Computed values

We ran PBE0 on the mercury zinc telluride HgZnTe$_2$ (P3m1) and found that its computed band gap is 1.44 eV.
When the indium gallium nitride InGaN$_2$ (P$\bar{4}$m2) (+3% [110] uniaxial strain) is calculated with DFT (PBE), the energy relative to the unstrained cell is 3.868 meV/atom and the uniaxial stress, positive in tension is 3.647 GPa.
We ran DFT (r2SCAN) on Zn$_2$SSe (P3m1) (+3% [11$\bar{2}$0] uniaxial strain, lateral dimensions fixed) and found that its hole mass (harmonic mean over directions) is 0.428 m_e, its energy relative to the unstrained cell is 6.437 meV/atom and its uniaxial stress, positive in tension is 3.296 GPa.
We ran rigid-ion Morse (force field) on SrTiO3 (P4mm) (at 15 GPa) and found that its volume is 11.2 Å³ per atom. Experiment gives SrTiO3 (Pm-3m) at ambient pressure a volume of 11.91 Å³/atom (diffraction).
We ran DFT (PBE) on Mg$_4$SnSiO$_8$ (P2/m) (at 12 GPa) and found that its volume is 9.5 Å³ per atom.
When Ce$_3$Ga intermetallic (Pm$\bar{3}$m) is calculated with SevenNet-l3i5 (machine-learned potential), the formation energy is -0.24 eV per atom.
When Al2Zr2O7 (C2/m) (at 8 GPa) is calculated with HSE06@PBE, the computed band gap is 5.41 eV.
When MgGeN2 (P3m1) is calculated with DFT-LDA, the elastic constant C33 is 300.9 GPa, the elastic constant C44 is 59.31 GPa, the Poisson's ratio (Hill average) is 0.270, the longitudinal speed of sound in a polycrystal is 7.472 km/s, the transverse speed of sound in a polycrystal is 4.193 km/s and the elastic Debye temperature is 612.2 K.